DFT results

When Nb₂CN (P6̄m2, hexagonal) (3 + 3 superlattice) is calculated with DFT (PBE), the average volume per atom is 11.3 Å³ per atom.
When a sheet of MoS2 is calculated with DFT (LDA) (remark: doubtful: it includes the strain energy of another functional's geometry), the enthalpy of formation is -1.05 eV per atom.
When PtRuNi₂Si₂Ge₂ (P1, triclinic) (2 + 2 superlattice) is calculated with DFT (PBEsol), the average volume per atom is 13.8 Å³ per atom.
In experiments on PtFe (P4/mmm), the volume is 13.70 Å³/atom (diffraction). We ran EAM (force field) on L10 PtFe and found that its average volume per atom is 12.8 Å³ per atom.
We ran hybrid DFT (HSE06) on a sheet of InGaS2 and found that its calculated band-gap energy is 2.99 eV.
We ran DFT (PBE) on Hf₂Zr₂H₇O (Cmm2, orthorhombic) (1 + 1 superlattice) and found that its crystal density is 8.284 g/cm³, its mean nearest-neighbour distance is 2.077 angstrom, its cell parameter a is 6.815 angstrom, its cell length b is 6.832 angstrom, its lattice parameter c is 4.843 angstrom and its average bond length from Zr to its 8 closest atoms is 2.108 angstrom.
We ran DFT (LDA) on FePdNi2 (Pmm2) and found that its magnetization M is 1.15 μ_B/atom.
Experimentally, Li3OBr (Pm-3m) has a volume of 13.35 Å³/atom (diffraction). We ran DFT (LDA) on antiperovskite Li3OBr (Pm-3m) and found that its average volume per atom is 11.9 Å³ per atom.
We ran DFT (PBE) on CoNiSi2Ge2 (P4/mmm) (2 + 2 superlattice) and found that its enthalpy of formation is -0.29 eV per atom.
When an ultrathin sheet of BiSbSeTe₂ (two layers, parallel, Te over Se) is calculated with hybrid DFT (HSE06) (remark: doubtful), the ionization potential is 4.99 eV.
In the lab, WN (P-6m2) shows a volume of 10.23 Å³/atom (diffraction). We ran rev-vdW-DF2 on WN (P6₃/mmc, hexagonal) and found that its average volume per atom is 10.1 Å³ per atom.
When a sheet of PtS2 (two layers, parallel, S over S) is calculated with DFT (LDA), the calculated band-gap energy is 1.24 eV.
When BiScO3 (R3m) is calculated with GW (G₀W₀@PBE), the calculated band-gap energy is 3.84 eV.
We ran PET-OMat-S (machine-learned potential) on Ta₂TiWC₂N₂ (P3m1, trigonal) (1 + 1 superlattice) and found that its Hill-averaged shear modulus GH is 154.4 GPa, its Young's modulus (Voigt–Reuss–Hill average) is 393.3 GPa, its single-crystal elastic constant C11 is 460.6 GPa, its single-crystal elastic constant C12 is 131.7 GPa, its single-crystal elastic constant C13 is 226.7 GPa and its single-crystal elastic constant C33 is 562.3 GPa.
We ran r2SCAN+rVV10 on FeWSi₂ (Amm2, orthorhombic) and found that its electronic DOS in a window of about ±0.4 eV centered on the Fermi energy is 0.459 states/eV per atom, its spin polarisation of the electronic states near the Fermi level is 9.29 % and its maximum atom-resolved spin moment is 1.669 μ_B.
When In₂AlGaP₄ (P4̄m2, tetragonal) (2 + 2 superlattice) is calculated with DFT (PBE), the average volume per atom is 23.6 Å³ per atom.